Ga3AlPSb3 [P3m1] was studied in HISS+SOC, where its calculated smallest direct gap equals 0.485 eV.
ordered GaSe0.75S0.25 [C2/m] was studied in HISS+SOC, where its calculated smallest direct gap equals 2.378 eV and its hole mass (harmonic mean over directions) equals 0.369 m_e.
A (100) film of Mg3Hf2TiN6 (about 13 Å thick (on the ordered crystal's own axes), with Ca for the outermost Mg) was studied in HISS, where its calculated smallest direct gap equals 2.338 eV.
Within r²SCAN+D3(BJ), a sheet of PtTe2 [P63mc] (1 layer) is found to have a calculated smallest direct gap of 1.341 eV. As measured, PtTe2 (layered 1T, P-3m1) has a band gap of 0.5 eV (monolayer, scanning tunneling spectroscopy).
A (010) slab of MgTl2Cl4 [C2/m] (9.5 Å film) was studied in HISS, where its calculated smallest direct gap equals 4.910 eV.
A (11-20) slab of CuCoS2 [R-3m] (14.9 Å film) was studied in TM, where its calculated smallest direct gap equals 0.277 eV.
Within HSE06, a (001) slab of Ir2O2F3 [C2/c] (5.4 Å film) (remark: doubtful) is found to have a calculated smallest direct gap of 0.347 eV.
The (010) surface of Cs2NiPo2 [Immm] (4.2 Å film) was studied in HSE12 (remark: doubtful: the gap is so narrow that the bands may be crossed or inverted), where its calculated smallest direct gap equals 0.138 eV.